DFT results

Within OFR2, Ti2TaSiC4 (P3m1, #156) is found to have a mean density of states in a window of roughly ±0.2 eV centred on EF of 0.278 states/eV per atom. SrMgTaPt2 (I-4m2) was studied in r²SCAN+SOC, where its V/N equals 21.5 Å3/atom. Within PBEsol+DMFT, Al2Pt2Rh (C2/m, #12) is found to have a largest long-lived d-shell local moment in the paramagnetic state of 0.042 μB, a largest unscreened (instantaneous) d-shell local moment of 1.090 μB and a quasiparticle mass enhancement of 1.039. Within r²SCAN+D3(BJ), orthorhombic InYO3 ((010) plane strained biaxially by -1.6%) is found to have a V/N of 12.7 Å3/atom. Experimentally, unstrained InYO3 (P63cm) has a volume of 13.86 Å³/atom (diffraction). ZrTa2MoSi2 (Cm) was studied in DFT (PBEsol) (remark: without LO-TO splitting), where its maximum zone-center phonon frequency (no LO-TO splitting) equals 438 cm-1. Zr2VW (R-3m) was studied in DFT (PBEsol), where its ΔEf equals 0.19 eV atom⁻¹. Au4Sr4As3P (Imm2, #44) was studied in HISS, where its calculated VBM–CBM gap equals 0.81 eV. Within DFT (PBEsol), Ti2CaSrN4 (P4mm, #99) (remark: doubtful) is found to have an effective mass of electrons of 0.22 mₑ.